First-principles data

Compound  Space group  Case  Theory  Remark  Result  expt.
Al₅PdY  P4/mmm  -  MACE-MPA-0 (machine-learned potential)  without LO-TO splitting  highest optical phonon frequency at Γ 327 cm⁻¹  -
Co₂RhNb  P4/mmm  -  DFT (LDA)  -  elastic tensor component C13 203.2 GPa; elastic tensor component C33 430.6 GPa; elastic tensor component C44 197.0 GPa; ν (Hill average) 0.269; longitudinal sound velocity v_l (polycrystalline) 6.800 km/s; polycrystalline transverse sound velocity 3.822 km/s  -
CuLaP₂  I4̄m2  -  PET-OMat-S (machine-learned potential)  -  bulk modulus 86 GPa  -
AlAgS₂  P3m1  -  AM05  -  V/N 17.9 Å³/atom  volume = 18.14 Å³/atom (diffraction)
Sr2PtH4  I4/mmm  -  SevenNet-l3i5 (machine-learned potential)  -  V/N 15.0 Å³/atom  -
CaClI  C2/m  under 2 GPa pressure  HSE06+D3  -  calculated minimum direct band gap 5.197 eV  -
TaLaSr₂O₆  R3̄  -  DFT-PBEsol  -  low-frequency dielectric constant 42.3  Sr(La0.5Ta0.5)O3 (alloy, P21/c): static permittivity = 27.1 (ceramic, at 8.4 GHz)
zinc-blende Si₀.₅Ge₀.₅  -  under 1.5 GPa pressure  PET-OMAD-S (machine-learned potential)  -  Hill-averaged shear modulus G_H 46.44 GPa; isotropic Young's modulus in the Voigt–Reuss–Hill (VRH) scheme 117.5 GPa; elastic tensor component C11 127.2 GPa; elastic tensor component C12 61.54 GPa; elastic tensor component C44 58.55 GPa; ν (Hill average) 0.265  -
P₂SSe₂  C2/m  in the As₂SSe₂ lattice  r²SCAN+D3(BJ)  -  calculated band gap 0.22 eV  -
CaCuO2  P4/mmm  -  vdW-DF2  -  E_form -2.21 eV per atom  -
Cd₃Sn₂S₂Te₃  R3̄m  -  DFT-PBEsol  without LO-TO splitting  highest optical phonon frequency at Γ 197 cm⁻¹  -
CuNi₂Zr  P4/mmm  -  MACE-MPA-0 (machine-learned potential)  without LO-TO splitting  highest optical phonon frequency at Γ 223 cm⁻¹  -
Ga2AlN3  P3m1  at 20 GPa  DFT-r2SCAN  -  lattice constant a 3.067 Å; unit-cell edge length c 7.516 Å; D_calc 5.655 g/cm^3; average nearest-neighbor distance ⟨d_NN⟩ 1.865 Å; shortest bond length from N to its first coordination sphere 1.832 Å; distance from N to its farthest first-shell neighbor 1.908 Å  -
Zn₂Mg₂CdSe₅  R3m  -  DFT-HSE06  -  calculated minimum direct band gap 2.252 eV; directionally averaged hole effective mass (harmonic mean) 0.467 m0  -
Rh₃IrFe  Cm  -  DFT-HSE06  not the ground state  E_form -0.17 eV per atom  -
BaHfRuAs2  I-4m2  -  SevenNet-0 (machine-learned potential)  without LO-TO splitting  highest optical phonon frequency at Γ 185 cm⁻¹  -
WAg5  R32  -  EAM (force field)  -  V/N 17.3 Å³/atom  -
In₃Te₄  R3̄m  (0001)-plane biaxial strain: -1%  rVV10  -  V/N 32.1 Å³/atom  -
Ir4PdAuZn6  I4/mmm  +2% uniaxial strain along [001]  DFT-PBEsol  -  V/N 13.8 Å³/atom  -
BiSrPO₆  P312  -  AM05  -  average ε_∞ 4.251; directionally averaged long-wavelength refractive index 2.062; birefringence (n_e − n_o) -0.441  -
Ga₃InTeSe₂S  Cm  -  r²SCAN+D3(BJ)  -  E_form -0.61 eV per atom  -
B2CTe  I-42d  at 5 GPa  GLLB-SC  -  calculated band gap 0.60 eV  -
Mn₂Ca₂Ge₂C  C2/m  -  DFT-r2SCAN  doubtful: the run may have ended in a false, metastable or unconverged electronic or spin state; without LO-TO splitting  highest optical phonon frequency at Γ 492 cm⁻¹  -
TiNbN  P4/nmm  -  DFT-PBEsol  -  D(E) averaged from about 0.2 eV below to about 0.2 eV above E_F 0.383 states/eV per atom; Hill-averaged shear modulus G_H 93.71 GPa; isotropic Young's modulus in the Voigt–Reuss–Hill (VRH) scheme 245.2 GPa; elastic tensor component C11 376.1 GPa; elastic tensor component C12 195.4 GPa; elastic tensor component C13 141.5 GPa  -